At the PET-OMat-S (machine-learned potential) level, C3Si7 (space group Cm) shows a volume of 13.7 Å³/atom.

According to PET-OMAD-S (machine-learned potential), Li4S6SiSn (space group P1) (+4.5% [100] uniaxial strain) has a volume of 20.8 Å³/atom.

According to PBEsol, AsIn6N5 (space group P31m) (-0.8% [11-20] uniaxial strain) has a volume of 17.1 Å³/atom.

At the rev-vdW-DF2 level, In3Ga5Se5S3 (space group P3m1) shows a volume of 25.5 Å³/atom.

According to BEEF-vdW, C17H15NO4 (space group P1) (remark: doubtful: the cell isn't fully relaxed) has a volume of 10.4 Å³/atom. As measured, C17H15NO4 (P1) has a volume of 10.02 Å³/atom (293 K, diffraction).

According to HSE06+D3, C12H12N2Te2 (space group P-1) (pressure: 3 GPa) has a volume of 9.8 Å³/atom.

According to PBEsol, S4SbSr (space group P-1) (-1.5% biaxial strain parallel to (001)) has a volume of 24.2 Å³/atom.

At the r²SCAN level, Hf3ZrC2 (space group Pm) shows a volume of 16.5 Å³/atom.

According to PBEsol, BCuTi (space group Cmcm) has a volume of 10.6 Å³/atom.

At the PET-MAD-S 1.6 (machine-learned potential) level, AsBiLa2 (space group P4/mmm) (pressure: 2 GPa) shows a volume of 31.6 Å³/atom.

At the OFR2 level, B3Ru2 (space group P63/mmc) (-1% biaxial strain parallel to (11-20)) shows a volume of 9.2 Å³/atom. Measurements on unstrained B3Ru2 (P63/mmc) find a volume of 9.36 Å³/atom (diffraction).

At the LDA level, Se3Sn4Ta4Te (space group I4mm) shows a volume of 22.2 Å³/atom.

According to r²SCAN, MoSi2Zr2 (space group P4/mbm) has a volume of 17.1 Å³/atom.

According to PET-OMat-S (machine-learned potential), Cr3Ni (space group Pm-3n) (-1% biaxial strain parallel to (001)) has a volume of 11.2 Å³/atom.

At the HSE06+D3 level, C20H13Br2P (space group P-1) shows a volume of 11.9 Å³/atom. Experiment gives C20H13Br2P (P-1) a volume of 11.92 Å³/atom (170 K, diffraction).

At the PBEsol level, SrMoPO2 (space group P4/mmm) (at 12 GPa) shows a volume of 14.3 Å³/atom.